crystal & space group & system & functional & remark & volume [Å³/atom] & expt. \\
\hline
Cu2ZnAsS4 & I-42m, No. 121 & - & SG4 & - & 18.8 & - \\
manganese zinc sulfide MnZnS2 & P-4m2, No. 115 & - & LDA & - & 17.7 & - \\
platinum boride Pt2B & P63/mmc, No. 194 & - & PET-OMat-S (machine-learned potential) & - & 13.0 & - \\
TiSiO4 & Cmmm & at 5 GPa & GGA-PBEsol & - & 8.9 & - \\
zirconium niobium selenide ZrNbSe4 & I-4m2, No. 119 & - & PET-OMAD-S (machine-learned potential) & - & 22.8 & - \\
In2TaAsO8 & Cmmm & - & AM05 & - & 11.8 & - \\
Sc-Pt-Ni compound ScPt2Ni & Cmmm, No. 65 & - & r²SCAN & - & 14.7 & - \\
silver mercury indium telluride AgHg2InTe4 & I-42m, No. 121 & - & r²SCAN & - & 34.8 & - \\
Cr-Rh-Cu-Ga compound CrRh4CuGa2 & P4/mmm, No. 123 & - & r2SCAN+rVV10 & - & 13.1 & - \\
LiCNS & R3m, No. 160 & - & r²SCAN & - & 20.4 & - \\
calcium zinc gallium silicide CaZn2GaSi & I-4m2, No. 119 & - & LDA & - & 17.2 & - \\
MoNiAl2 & P4/mmm & - & GGA-PBEsol & - & 13.4 & - \\
La-Pt-Cu-Zn compound La2PtCuZn4 & Amm2, No. 38 & - & vdW-DF2 & - & 22.1 & - \\
lithium oxide LiO & P42/mnm, No. 136 & - & TM & - & 9.6 & LiO (P63/mmc): volume 8.37 Å³/atom (diffraction) \\
cesium gold selenide CsAuSe3 & C2/c, No. 15 & - & GGA-PBEsol & - & 30.2 & volume 31.67 Å³/atom (diffraction) \\
Ga3AsSb2 & P3m1, No. 156 & - & r²SCAN & - & 26.8 & - \\
W-Ru-Ir compound W2RuIr & I4/mmm, No. 139 & - & GGA-PBEsol & - & 14.6 & - \\
cubic Ca2Si & - & +1.5% [001] uniaxial strain & WC & - & 30.1 & - \\
zinc tungsten oxide ZnWO4 & P2/c, No. 13 & -1% [010] uniaxial strain & r²SCAN & - & 10.9 & unstrained ZnWO4 (P2/c): volume 11.03 Å³/atom (diffraction) \\
zirconium sulfide ZrS2 & C2/m, No. 12 & - & GGA-PBEsol & - & 22.1 & - \\
ordered Cd0.8Hg0.2Se & R3m, No. 160 & at 8 GPa & Stillinger-Weber (force field) & - & 24.5 & - \\
ZrPSe & Immm, No. 71 & - & HISS & - & 19.0 & - \\
cadmium mercury telluride CdHg2Te3 & Cmc21, No. 36 & - & r2SCAN0 & - & 34.7 & - \\
lanthanum chromium molybdenum oxide La2CrMoO8 & C2, No. 5 & - & r²SCAN & doubtful & 13.7 & - \\
molybdenum tungsten oxide MoWO5 & I4mm, No. 107 & - & PET-OMat-S (machine-learned potential) & - & 18.7 & - \\
3R-TaS2 & - & - & rVV10 & - & 20.0 & TaS2 (Fmm2): volume 35.06 Å³/atom (diffraction) \\
sodium gold oxide NaAuO2 & Cmcm, No. 63 & - & HSE & - & 15.2 & - \\
barium magnesium phosphide BaMg2P2 & P-3m1, No. 164 & - & GGA-PBEsol & - & 24.5 & - \\
sodium aluminum sulfide NaAlS2 & P-4m2, No. 115 & - & r²SCAN & - & 22.7 & - \\
Ti2Sn3S4Se6 & P3m1, No. 156 & - & BEEF-vdW & - & 26.1 & - \\
V-Mn-Zn compound VMnZn & I4mm, No. 107 & - & optB88-vdW & - & 12.7 & - \\
Ti-Pd compound TiPd7 & I4/mmm, No. 139 & (100)-plane biaxial strain: +1.2% & GFN1-xTB (tight binding) & - & 15.5 & - \\